Relaxed structures from a DFT study of Y on Hf's site in HfZrO4 (Cmmm)

They can include metastable forms and reference structures, such as a clean host or a free molecule. Learned potentials proposed many of the starting structures, and made any amorphous part.

A periodic cell (Hf11O48YZr12, charge +1), relaxed in r2SCAN with forces of up to 0.20 eV/Å left:
72
Lattice="6.855 -6.8707 0 -6.855 -6.8707 0 0 0 -9.7154" pbc="T T T"
Hf -3.369 -10.315 -9.709
O -2.076 -6.863 -9.708
O 2.02 -6.89 -9.711
Hf -0.029 -6.769 -9.676
Hf -3.349 -3.468 -9.69
O -1.294 -3.395 -9.698
Y -0.039 -0.058 -9.656
O 1.392 -10.391 -9.643
Zr -0.061 -10.311 -8.068
O -3.372 -8.997 -8.089
O 3.444 -8.998 -8.099
O -0.03 -8.189 -8.122
Zr -3.436 -6.88 -8.091
Zr 3.382 -6.88 -8.101
O -3.381 -4.771 -8.074
O 3.455 -4.748 -8.073
Zr 0.089 -3.434 -8.076
O -0.028 -12.358 -7.977
O -0.004 -5.541 -8.039
O -0.004 -1.372 -7.987
O 1.38 -10.268 -6.49
O -4.783 -6.914 -6.469
Hf -0.038 -6.947 -6.467
O 2.034 -6.92 -6.471
O 4.737 -6.885 -6.477
Hf 6.823 -6.851 -6.487
O -1.314 -3.451 -6.482
Hf -3.37 -3.436 -6.48
Hf -3.385 -10.298 -6.444
O -1.306 -10.264 -6.406
O -2.102 -6.893 -6.444
O 1.39 -3.42 -6.438
O 0.022 -12.398 -4.907
Zr 0.164 -10.318 -4.9
O 3.438 -9.009 -4.856
Zr 3.386 -6.905 -4.869
O -0.008 -5.547 -4.897
O -3.446 -4.765 -4.857
O 3.447 -4.779 -4.859
Zr -0.013 -3.467 -4.88
O -0.028 -1.34 -4.879
O -3.344 -9.019 -4.761
O -0.057 -8.222 -4.78
Zr -3.465 -6.883 -4.845
Hf 6.793 -6.929 -3.367
O 4.714 -6.962 -3.257
O -2.098 -6.819 -3.251
Hf -0.034 -6.769 -3.25
O 2.033 -6.848 -3.252
O 1.395 -10.233 -3.223
O -4.828 -6.823 -3.204
Hf -3.376 -3.459 -3.232
O 1.352 -3.473 -3.247
Hf 3.337 -3.53 -3.212
O -1.322 -3.438 -3.238
O -1.223 -10.792 -3.033
O -0.548 -11.922 -2.292
O -0.003 -1.29 -1.759
O -3.344 -9.02 -1.659
O 3.368 -9.016 -1.591
O -0.051 -8.106 -1.63
Zr -3.418 -6.892 -1.613
Zr 3.375 -6.904 -1.619
O -0.009 -5.487 -1.606
O -3.397 -4.765 -1.611
O 3.373 -4.786 -1.58
Zr 0.014 -3.377 -1.609
Zr 0.232 -10.059 -1.518
O -1.276 -10.309 -0.042
O 4.647 -6.858 -0.013
O -4.706 -6.84 -0.013
O 1.386 -3.375 -0.006

A periodic cell (Hf11O48YZr12, charge +1), relaxed in r2SCAN with forces of up to 0.32 eV/Å left:
72
Lattice="6.855 -6.8707 0 -6.855 -6.8707 0 0 0 -9.7154" pbc="T T T"
Hf 3.45 -10.274 -9.706
O -4.687 -6.886 -9.702
O 2.038 -6.866 -9.67
O -2.068 -6.845 -9.674
Hf 0.003 -6.846 -9.682
O -1.333 -3.415 -9.709
Zr -0.017 -10.361 -8.113
O -3.397 -8.968 -8.107
O 3.446 -8.958 -8.085
O -0.033 -8.228 -8.128
Zr -3.489 -6.844 -8.113
Zr 3.488 -6.841 -8.108
O -0.004 -5.584 -8.071
O -3.427 -4.739 -8.089
O 3.428 -4.731 -8.098
Zr -0.004 -3.465 -8.086
O 0 -12.41 -8.016
O 0.004 -1.404 -7.958
Hf 0.004 -13.734 -6.498
Hf -3.432 -10.281 -6.484
O -1.355 -10.294 -6.475
O 1.338 -10.291 -6.48
Hf 3.423 -10.275 -6.476
Hf 0.051 -6.966 -6.5
O -2.051 -6.873 -6.513
O 2.078 -6.886 -6.501
O 4.763 -6.862 -6.452
O -1.355 -3.49 -6.465
O 1.359 -3.494 -6.48
O -4.747 -6.859 -6.441
Zr -3.27 -6.838 -4.996
Zr -0.007 -10.374 -4.87
O 3.463 -8.963 -4.851
O -0.073 -8.229 -4.851
Zr 3.359 -6.847 -4.88
O -0.034 -5.611 -4.888
O 3.438 -4.739 -4.87
Zr 0.013 -3.526 -4.879
O 0.044 -1.392 -4.902
O -0.032 -12.465 -4.847
O -3.479 -8.929 -4.822
O -3.47 -4.77 -4.848
Hf 6.612 -7.058 -3.365
O 1.366 -10.242 -3.284
Hf -0.045 -6.881 -3.268
O 2.002 -6.87 -3.276
O -1.345 -3.488 -3.283
O 1.352 -3.498 -3.254
O -1.328 -10.374 -3.196
Hf -3.421 -10.308 -3.237
O -2.171 -6.868 -3.247
O 4.667 -6.804 -3.215
Hf -3.406 -3.426 -3.236
O -5.213 -6.351 -2.65
O 0.518 -12.501 -1.931
O -0.116 -1.436 -1.794
Zr 0.083 -10.196 -1.652
O 3.389 -8.962 -1.627
O -3.436 -8.94 -1.648
O -0.008 -8.192 -1.621
Zr 3.289 -6.852 -1.599
O -0.053 -5.588 -1.631
O -3.339 -4.719 -1.595
O 3.358 -4.741 -1.62
Zr 0.005 -3.48 -1.638
Zr -3.336 -6.822 -1.522
O -1.32 -10.423 -0.088
O 4.664 -6.816 -0.063
Hf -3.424 -10.29 -0.011
O 1.356 -10.33 -0.002
O 1.345 -3.414 -0.01
Y -0.008 -0.141 -0.01

A periodic cell (Hf23O96YZr24, charge +1), relaxed in r2SCAN:
144
Lattice="-13.71 0 0 -6.855 -6.8707 9.7154 -6.855 6.8707 9.7154" pbc="T T T"
Y -13.746 -0.039 0.092
Zr -10.288 0 1.621
Zr -3.462 0.003 1.617
O -15.807 0 3.247
O -8.932 -0.02 3.249
Hf -6.869 -0.042 3.232
Hf -13.717 0.02 3.306
O -11.617 -0.028 3.27
O -4.796 -0.021 3.263
O -6.856 1.327 4.823
Zr -6.859 3.416 4.842
O -10.157 -2.161 4.936
O -17.113 -2.109 4.85
O -13.712 -1.336 4.908
O -6.901 -1.348 4.915
Zr -17.131 0.008 4.854
Zr -10.27 -0.02 4.864
O -13.709 1.338 4.914
O -17.13 2.123 4.857
O -10.273 2.094 4.854
Zr -13.692 3.445 4.884
O -12.352 -3.469 6.481
Hf -10.372 -3.523 6.498
Hf -17.091 -3.421 6.477
O -15.034 -3.43 6.492
O -5.472 -3.353 6.475
O -15.797 -0.01 6.491
Hf -13.709 -0.004 6.496
O -11.62 -0.029 6.484
O -8.924 0.041 6.487
O -4.783 0.014 6.477
Hf -6.856 0.1 6.462
Hf -17.137 3.441 6.478
O -15.056 3.45 6.485
O -12.352 3.438 6.488
Hf -10.273 3.408 6.476
O -8.194 3.439 6.458
O -5.512 3.443 6.458
O -8.072 -3.927 6.654
O -7.402 -5.048 7.402
O -13.722 -5.547 8.098
O -10.324 -4.788 8.116
O -17.12 -4.743 8.088
Zr -13.691 -3.45 8.119
O -10.187 -2.151 8.059
O -17.184 -2.116 8.125
O -13.703 -1.343 8.095
O -6.883 -1.234 8.089
Zr -17.143 0.012 8.095
Zr -10.274 -0.015 8.095
O -13.707 1.327 8.1
O -6.85 1.391 8.099
O -17.148 2.123 8.104
O -10.265 2.1 8.105
Zr -13.7 3.443 8.088
Zr -6.855 3.521 8.079
O -10.289 4.736 8.09
O -17.147 4.768 8.092
O -13.724 5.549 8.089
Zr -6.635 -3.191 8.197
O -18.414 -6.8 9.704
O -9.059 -6.839 9.703
Hf -17.067 -3.457 9.734
O -15.023 -3.456 9.72
Hf -10.225 -3.452 9.715
O -8.125 -3.454 9.681
O -12.325 -3.436 9.712
O -18.501 0.019 9.71
O -15.796 -0.007 9.706
Hf -13.709 -0.013 9.684
O -11.622 -0.024 9.705
O -8.931 0.019 9.714
Hf -20.575 0.11 9.75
Hf -17.134 3.447 9.718
O -15.056 3.449 9.705
O -12.357 3.442 9.716
Hf -10.268 3.432 9.716
O -19.216 3.509 9.708
O -8.176 3.508 9.721
O -11.67 6.844 9.719
O -15.787 6.865 9.717
Hf -13.726 6.866 9.711
O -19.176 -3.528 9.771
O -10.262 -4.748 11.348
Zr -13.667 -3.456 11.343
O -17.132 -2.12 11.325
O -10.242 -2.117 11.32
O -20.577 -1.297 11.306
O -13.711 -1.34 11.293
Zr -17.146 -0.005 11.325
Zr -10.281 -0.002 11.332
O -13.716 1.327 11.29
O -17.127 2.121 11.338
O -10.261 2.113 11.332
Zr -13.726 3.437 11.297
Zr -20.518 3.464 11.346
O -17.123 4.755 11.349
O -10.272 4.759 11.335
O -13.722 5.533 11.332
O -13.706 -5.564 11.351
O -17.105 -4.764 11.353
Zr -20.599 -3.436 11.397
O -20.569 1.354 11.363
O -20.579 -5.484 11.509
O -20.561 5.518 11.492
O -15.043 -3.432 12.939
O -18.507 -0.011 12.928
O -15.809 -0.01 12.938
Hf -13.729 0.004 12.864
O -11.643 -0.009 12.926
O -12.331 3.446 12.924
Hf -10.227 3.445 12.942
O -21.913 -3.385 12.995
O -19.212 -3.399 12.972
Hf -17.133 -3.44 12.957
O -12.351 -3.428 12.955
Hf -10.278 -3.418 12.964
O -22.666 0.008 12.968
Hf -20.587 -0.017 12.964
O -21.889 3.418 12.96
O -19.183 3.44 12.988
Hf -17.096 3.432 12.969
O -15.012 3.438 12.974
O -13.727 -1.326 14.492
O -13.69 1.331 14.458
Zr -13.565 3.42 14.499
O -17.145 -2.134 14.574
O -10.313 -2.095 14.585
O -20.57 -1.318 14.58
Zr -17.183 -0.033 14.557
Zr -10.328 0.016 14.574
O -20.574 1.326 14.569
O -17.122 2.09 14.571
O -10.302 2.132 14.572
Zr -20.572 3.432 14.563
Hf -13.774 -0.056 16.022
O -15.846 -0.077 16.148
O -22.672 0.011 16.166
Hf -20.595 0.006 16.19
O -18.521 0.012 16.172
O -11.69 0.088 16.209
O -13.719 -1.25 17.659
Zr -23.991 0.004 17.814
Zr -17.183 -0.039 17.806

A periodic cell (Hf11O48YZr12, charge +1), relaxed in HSE06 with forces of up to 0.36 eV/Å left:
72
Lattice="6.855 -6.8707 0 -6.855 -6.8707 0 0 0 -9.7154" pbc="T T T"
O 1.379 -10.385 -9.659
Hf -3.37 -10.316 -9.708
O -2.088 -6.863 -9.709
O 2.033 -6.888 -9.709
Hf -0.028 -6.769 -9.674
Hf -3.348 -3.466 -9.693
O -1.284 -3.395 -9.703
Y -0.037 -0.059 -9.664
Zr -0.052 -10.316 -8.067
O -3.376 -8.991 -8.088
O 3.444 -8.991 -8.098
O -0.025 -8.197 -8.117
Zr -3.438 -6.882 -8.093
Zr 3.387 -6.878 -8.101
O -3.383 -4.777 -8.076
O 3.453 -4.754 -8.074
Zr 0.083 -3.428 -8.077
O -0.023 -12.357 -7.993
O -0.002 -5.532 -8.043
O -0.001 -1.374 -8
O 1.366 -10.271 -6.478
O -4.767 -6.911 -6.469
Hf -0.036 -6.943 -6.466
O 2.049 -6.915 -6.469
O 4.729 -6.884 -6.477
Hf 6.827 -6.851 -6.496
O -1.304 -3.45 -6.478
Hf -3.371 -3.437 -6.479
Hf -3.384 -10.3 -6.444
O -1.289 -10.27 -6.409
O -2.112 -6.892 -6.446
O 1.376 -3.425 -6.441
O 0.029 -12.398 -4.907
Zr 0.166 -10.327 -4.898
O 3.439 -9.001 -4.857
Zr 3.391 -6.905 -4.867
O -0.009 -5.54 -4.89
O -3.446 -4.771 -4.856
O 3.45 -4.784 -4.851
Zr -0.013 -3.466 -4.882
O -0.024 -1.346 -4.88
O -3.349 -9.012 -4.765
O -0.056 -8.235 -4.783
Zr -3.459 -6.882 -4.845
Hf -0.061 -0.065 -3.37
O 4.706 -6.957 -3.255
O 2.046 -6.849 -3.252
O 1.379 -10.232 -3.221
O -4.816 -6.825 -3.206
O -2.107 -6.825 -3.248
Hf -0.031 -6.775 -3.25
Hf -3.378 -3.457 -3.232
O 1.337 -3.468 -3.247
Hf 3.321 -3.524 -3.211
O -1.312 -3.438 -3.239
O -1.204 -10.8 -3.022
O -0.556 -11.902 -2.277
O -0.003 -1.293 -1.756
O -3.35 -9.013 -1.657
O 3.367 -9.007 -1.592
O -0.047 -8.118 -1.626
Zr -3.421 -6.89 -1.612
Zr 3.375 -6.902 -1.617
O -0.01 -5.483 -1.606
O -3.402 -4.771 -1.612
O 3.364 -4.79 -1.585
Zr 0.012 -3.378 -1.608
Zr 0.222 -10.057 -1.517
O -1.264 -10.307 -0.029
O 4.642 -6.856 -0.015
O -4.699 -6.841 -0.016
O 1.37 -3.377 -0.005

A periodic cell (Hf11O48YZr12, charge +1), relaxed in DD-RSH-CAM with forces of up to 0.29 eV/Å left:
72
Lattice="6.855 -6.8707 0 -6.855 -6.8707 0 0 0 -9.7154" pbc="T T T"
O 1.372 -10.37 -9.661
Hf -3.377 -10.311 -9.708
O -2.087 -6.863 -9.709
O 2.043 -6.883 -9.709
Hf -0.023 -6.776 -9.676
Hf -3.355 -3.46 -9.69
O -1.285 -3.395 -9.7
Y -0.032 -0.091 -9.646
Zr -0.053 -10.317 -8.067
O -3.388 -8.992 -8.085
O 3.444 -8.991 -8.093
O -0.02 -8.194 -8.112
Zr -3.433 -6.882 -8.092
Zr 3.391 -6.876 -8.1
O -3.387 -4.774 -8.078
O 3.447 -4.751 -8.077
Zr 0.082 -3.44 -8.074
O -0.018 -12.358 -7.993
O -0.003 -5.541 -8.047
O 0.002 -1.388 -7.979
Hf -0.021 -13.717 -6.497
O 1.363 -10.279 -6.474
O -4.759 -6.903 -6.469
Hf -0.03 -6.942 -6.466
O 2.058 -6.907 -6.47
O 4.729 -6.877 -6.477
O -1.302 -3.457 -6.477
Hf -3.372 -3.439 -6.48
Hf -3.387 -10.301 -6.446
O -1.289 -10.276 -6.415
O -2.112 -6.891 -6.446
O 1.366 -3.437 -6.439
O 0.034 -12.401 -4.908
Zr 0.162 -10.323 -4.899
O 3.441 -9 -4.861
Zr 3.393 -6.903 -4.868
O -0.011 -5.542 -4.886
O -3.444 -4.768 -4.854
Zr -0.019 -3.468 -4.882
O -0.026 -1.341 -4.879
O -3.365 -9.013 -4.773
O -0.048 -8.227 -4.788
Zr -3.455 -6.88 -4.846
O 3.442 -4.78 -4.849
Hf -0.059 -0.066 -3.368
O 4.705 -6.951 -3.258
Hf -0.025 -6.777 -3.252
O 2.055 -6.849 -3.251
O 1.375 -10.226 -3.224
O -4.807 -6.828 -3.207
O -2.109 -6.834 -3.248
Hf -3.383 -3.451 -3.232
O 1.327 -3.467 -3.245
Hf 3.311 -3.52 -3.212
O -1.311 -3.439 -3.24
O -1.196 -10.799 -3.032
O -0.56 -11.887 -2.297
O -0.005 -1.299 -1.759
O -3.358 -9.013 -1.655
O 3.383 -9.005 -1.594
O -0.037 -8.114 -1.628
Zr -3.419 -6.886 -1.611
Zr 3.381 -6.898 -1.614
O -0.009 -5.489 -1.608
O -3.401 -4.765 -1.61
O 3.366 -4.785 -1.587
Zr 0.002 -3.388 -1.607
Zr 0.21 -10.06 -1.519
O -1.267 -10.297 -0.02
O 4.639 -6.858 -0.012
O -4.686 -6.849 -0.014
O 1.358 -3.379 -0.005
